Crystal & Space group & System & observed & Method & Remark & Result \\
\hline
pentacopper silicide (Cu5Si) & P-62m, hexagonal & -2% uniaxial strain along [11-20] & - & GGA-PBEsol & - & lowest optical phonon at the zone centre (negative if imaginary) 113.5 cm⁻¹ \\
Hf2AlC & R3m & - & - & PET-OMAD-S (machine-learned potential) & - & lowest optical phonon at the zone centre (negative if imaginary) 134.4 cm⁻¹ \\
ordered Ga0.5Al0.5N & P3m1, trigonal & -1.2% biaxial strain in the (10-10) plane & - & LC-ωPBE & - & computed band gap 9.77 eV \\
Zn5CdSe6 & P3m1, trigonal & on the lattice of MgZn5Se6 & unstrained Zn5CdSe6 (alloy, F-43m): band gap = 2.43 eV (295 K, free-exciton photoluminescence) & HSE & - & computed smallest direct gap 2.062 eV \\
Ga2NiRhSr & I-4m2, tetragonal & - & - & GGA-PBEsol & without LO-TO splitting & top optical phonon 264 cm-1 \\
CuSn2 & Fm-3m & on the lattice of PdSn2 & - & rSCAN & doubtful & density of states within about 0.2 eV of the Fermi level 0.488 states/eV per atom; mean Fermi velocity 11.05 10⁵ m/s \\
ZnCd2MgSe4 & Pm, monoclinic & - & - & GGA-PBEsol & - & volume 26.1 Å³/atom \\
InPOS3 & P1, triclinic & - & - & GGA-PBEsol & - & energy of formation -0.77 eV/atom \\
W2Ti & Cmmm & - & - & HSE & - & volume 15.8 Å³/atom \\
MoTa5N6 & P-6, hexagonal & - & - & PET-OMAD-S (machine-learned potential) & - & shear modulus (Hill average) 167.9 GPa; Young's modulus (Hill average) 424.7 GPa; elastic constant C11 482.6 GPa; elastic constant C12 230.3 GPa; elastic constant C13 164.6 GPa; elastic constant C33 632.2 GPa \\
brownmillerite In2Sr2O5 & Ima2, orthorhombic & +2.4% biaxial strain in the (100) plane, other dimensions held & - & r²SCAN & - & mean distance to the nearest neighbour 2.193 Å; shortest distance from In to its first shell of neighbours 2.043 Å; longest distance from In to its first shell of neighbours 2.270 Å \\
Al3GaPSb3 & Pm, monoclinic & - & - & TASK & - & mean electron mass 0.27 m_e \\
ordered HfGa0.5Al1.5 & R-3m, rhombohedral & - & - & PET-OMAD-S (machine-learned potential) & - & bulk modulus 115 GPa \\
Mg4GeSiO8 & P3m1, trigonal & - & - & LDA & - & volume 10.5 Å³/atom \\
Bi2ZnCuY2O2 & P-4m2, tetragonal & - & - & LDA & without LO-TO splitting & top optical phonon 516 cm-1 \\
YZnCa2 & P4mm, tetragonal & - & - & HSE & - & computed band gap 0.00 eV \\